First-principles data

Ti2Ta3C3N2 (space group I4/mmm) was studied in DFT (r2SCAN), where its V/N equals 10.5 Å^3/atom. Within r2SCAN+rVV10, Be2CrCl6 (space group C2/m) is found to have a V/N of 22.3 Å^3/atom. Ba5Bi3 (space group P63/mcm) was studied in DFT (r2SCAN), where its V/N equals 45.2 Å^3/atom. NiRuBe2 (space group Fm-3m) was studied in DFT (r2SCAN), where its V/N equals 9.7 Å^3/atom. Within DFT (r2SCAN), PaON (space group F-43m) is found to have a V/N of 13.1 Å^3/atom. Within r2SCAN+U, LaFeTeO6 (space group P312) is found to have a V/N of 13.6 Å^3/atom. Cu3VO4 (space group I-42m) was studied in DFT-PBE, where its V/N equals 11.9 Å^3/atom. Within r2SCAN+rVV10, Zn2InCrTe4 (space group P-3m1) is found to have a V/N of 28.1 Å^3/atom. GeTa2Te4 (space group Cmce) was studied in DFT (r2SCAN), where its V/N equals 28.3 Å^3/atom. Within DFT (r2SCAN), Na4Si5N8 (space group P21212) is found to have a V/N of 10.9 Å^3/atom. Within r2SCAN+rVV10, Mg2TiO3(TeO3) (space group P-3) is found to have a V/N of 12.4 Å^3/atom. NaBO2 (space group Pa-3) was studied in DFT-PBE, where its V/N equals 13.7 Å^3/atom. When NaBO2 (R-3c) is measured, the volume is 11.08 Å³/atom (diffraction).